{"formula": "MgTiN2", "sg": "R-3m, rhombohedral", "case": "+1% biaxial strain parallel to (0001)", "xc": "PBEsol", "average volume per atom [Å³/atom]": 9.8}
{"formula": "Si5C", "sg": "I-4m2, tetragonal", "case": "+0.75% biaxial strain parallel to (001)", "xc": "MEAM (force field)", "strain energy Es [meV per atom]": 1.065, "mean in-plane stress σ∥ (positive = tensile) [GPa]": 1.353}
{"formula": "half-Heusler titanium nickel tin", "sg": "F-43m, cubic", "measured": "highest zone-centre phonon 255 cm⁻¹ (Raman spectroscopy)", "xc": "PBEsol", "remark": "without LO-TO splitting", "highest phonon wavenumber at q = 0 (without LO–TO splitting) [cm^-1]": 254}
{"formula": "CuHgTlTe3", "sg": "Cm", "case": "on the lattice of CuHgInTe3", "xc": "LDA", "theoretical band gap [eV]": 0.00}
{"formula": "MgAg2GeO4", "sg": "I-4, tetragonal", "xc": "PBEsol", "average volume per atom [Å³/atom]": 13.6}
{"formula": "Mg2Y3Ag", "sg": "P4/mmm, tetragonal", "xc": "vdW-DF2", "theoretical band gap [eV]": 0.00}
{"formula": "TiPt4Al", "sg": "Cmmm", "case": "+3% biaxial strain in the (001) plane", "xc": "EAM (force field)", "remark": "doubtful: it relaxed to a cell whose proportions differ from the given one's by over 8%", "lowest optical-branch frequency at the BZ center (negative for an imaginary mode) [cm^-1]": 55.26}
{"formula": "Mg3BN3 (magnesium boron nitride)", "sg": "P4/mmm, tetragonal", "case": "+3% biaxial strain parallel to (001)", "measured": "unstrained Mg3BN3 (P63/mmc): volume 12.46 Å³/atom (diffraction)", "xc": "HSE06", "average volume per atom [Å³/atom]": 11.2}
{"formula": "Ag3AsSe4", "sg": "P-43m, cubic", "case": "-2.4% biaxial strain parallel to (111)", "xc": "MGGAC", "D(E) averaged from about 0.2 eV below to about 0.2 eV above EF [states/eV per atom]": 0.300}
{"formula": "La3FeIn", "sg": "P4mm", "xc": "HSE06", "average volume per atom [Å³/atom]": 29.4}
{"formula": "ScAgSe2", "sg": "P-3m1, trigonal", "case": "P = 3 GPa", "xc": "GLLB-SC", "theoretical lowest direct bandgap [eV]": 1.901}
{"formula": "Sb8Te5S7", "sg": "Pm", "xc": "PET-OMat-S+D3(BJ) (machine-learned potential)", "ΔEf [eV/atom]": -0.22}
{"formula": "Cs2CaS2", "sg": "Ibam, orthorhombic", "xc": "PBEsol", "polycrystalline shear wave velocity [km s⁻¹]": 1.318, "Debye temperature (elastic) [K]": 133.3}
{"formula": "LiAu2Si", "sg": "Fm-3m, cubic", "xc": "HSE06", "K0 [GPa]": 103}
{"formula": "La2Au", "sg": "P-3m1, trigonal", "case": "keeping the La2Ir lattice", "xc": "SCAN", "D(E) averaged from about 0.2 eV below to about 0.2 eV above EF [states/eV per atom]": 1.442}
{"formula": "K2Ag2ThS4", "sg": "C2/m, monoclinic", "xc": "PBEsol", "Debye temperature (elastic) [K]": 220.1}
{"formula": "In2Ga2S5Se", "sg": "C2, monoclinic", "case": "uniaxial strain ε = -3% along [100]", "xc": "MACE-MPA-0 (machine-learned potential)", "strain energy Es [meV per atom]": 3.964, "stress along the uniaxial loading direction (positive for tension) [GPa]": -2.013}
{"formula": "YRhPtAu", "sg": "Pmmm, orthorhombic", "xc": "r²SCAN+SOC", "average volume per atom [Å³/atom]": 17.4}
{"formula": "Sn3SeS", "sg": "Cmcm", "xc": "r2SCAN", "lowest optical-branch frequency at the BZ center (negative for an imaginary mode) [cm^-1]": -98.23}
{"formula": "Ir5Pt", "sg": "Cmmm, orthorhombic", "xc": "r2SCAN", "average volume per atom [Å³/atom]": 14.4}
{"formula": "Ba2CuSeO6", "sg": "Fm-3m, cubic", "xc": "PET-OMat-S (machine-learned potential)", "remark": "without LO-TO splitting", "highest phonon wavenumber at q = 0 (without LO–TO splitting) [cm^-1]": 452}
{"formula": "FrLiCuPo2", "sg": "I-4m2, tetragonal", "xc": "HSE06", "theoretical band gap [eV]": 0.00}
{"formula": "GaAl3SbAs3", "sg": "R3m, rhombohedral", "case": "uniaxial strain ε = -3.6% along [1-100]", "xc": "LDA", "lowest optical-branch frequency at the BZ center (negative for an imaginary mode) [cm^-1]": 42.79}
{"formula": "Na4Sn2Se3STe2", "sg": "P1, triclinic", "xc": "PBEsol", "average volume per atom [Å³/atom]": 33.6}